{"formula": "rock-salt silver(I) fluoride", "sg": "Fm-3m, no. 225", "measured": "smallest direct gap = 4.63 eV (single crystal, direct transition at zone centre)", "xc": "RPBE", "remark": "doubtful: the gap is so narrow that the bands may be crossed or inverted", "calculated min. direct gap [eV]": 1.295}
{"formula": "orthorhombic lanthanum gallate (LaGaO3)", "sg": "Imma, no. 74", "case": "+1.5% biaxial strain in the (010) plane", "measured": "unstrained LaGaO3 (orthorhombic perovskite, Pnma): band gap = 4.4 eV", "xc": "HSEsol", "calculated min. direct gap [eV]": 5.161}
{"formula": "alpha-cristobalite silicon dioxide", "measured": "SiO2 (P42/mnm): optical gap = 8.75 eV (single crystal, 290 K, optical absorption threshold)", "xc": "PBEsol+D3(BJ)", "calculated min. direct gap [eV]": 5.583}
{"formula": "cubic PZO", "xc": "DFT-HSE06", "calculated min. direct gap [eV]": 3.500}
{"formula": "rhombohedral ordered In1.5Al0.5O3", "sg": "R3, no. 146", "case": "on the lattice of Ga3AlO6", "xc": "AM05", "calculated min. direct gap [eV]": 3.011}
{"formula": "tungsten diselenide (WSe2)", "case": "2D sheet", "xc": "revPBE", "calculated min. direct gap [eV]": 1.496}
{"formula": "tetragonal Ba1 Ca1 O6 Zr2", "sg": "P4/mmm, no. 123", "case": "on the lattice of BaSrZr2O6", "xc": "SCAN", "calculated min. direct gap [eV]": 3.835}
{"formula": "tetragonal Ge1 O8 Si1 Zr2", "sg": "I-4, no. 82", "case": "+3% biaxial strain in the (110) plane", "xc": "GW (G0W0@PBE)", "calculated min. direct gap [eV]": 5.723}